MACE-MPA-0 (machine-learned potential) gives the Fe-Ni compound Fe2Ni3 (R-3m) a K0 of 176 GPa.
r2SCAN predicts that the (100) surface of Sr2HfZrO6 (I4/m) (5.7 Å film) (remark: doubtful: it includes the strain energy of another functional's geometry) has a surface formation energy of 1.22 J/m².
r2SCAN+rVV10 predicts that NiPdGeSi (P21) has a DOS within ~0.2 eV of EF of 0.295 states/eV per atom.
PBE predicts that Co3Ti3SiGe2 (P-6) has a magnetic moment of 0.06 Bohr magnetons per atom.
HSE06 predicts that a neutral In-on-P antisite (In_P) in InPS4 (I-4) (30 atoms per supercell) has a calculated largest energy gap near the Fermi level of 2.635 eV and a calculated electronic gap between occupied and empty levels of 0.169 eV. Measurements on undoped InPS4 (I-4) find a band gap of 3.44 eV.
HSE06@PBE predicts that an isolated sheet of antimony telluride (Pnma) (3-layer) has a calculated electronic band gap of 0.51 eV. Experiment gives bulk Sb2Te3 (R-3m) a band gap of 0.28 eV.
HSEsol gives the (11-20) surface of indium gallium aluminum arsenide (In2Ga2AlAs5) (R3m) (slab thickness = 8.4 Å) an electron affinity of 3.80 eV.
PBEsol predicts that a neutral Nb vacancy (next to 6 C) in Nb5C2N3 (P-6m2) (40-atom cell, from the pure elements) has an E_f of 4.90 eV.
PBEsol gives indium aluminum gallium nitride (In2Al3GaN6) (P1) an electron effective mass of 0.21 m_0.
r2SCAN+rVV10 predicts that an isolated sheet of TaHf2S2Se4 (Cm) (1 layer thick) has a WF of 5.09 eV.
PBEsol gives the (100) surface of lanthanum palladium germanide (LaPd2Ge2) (I4/mmm) (slab thickness = 4.3 Å) a surface formation energy of 1.29 J/m².
PET-OMAD-S (machine-learned potential) gives a Sb dopant on a Ge site (Sb_Ge) (site 3 of 4) in Si2CGe (Cm) (1 of 8 replaced) a substitution energy of 1.33 eV.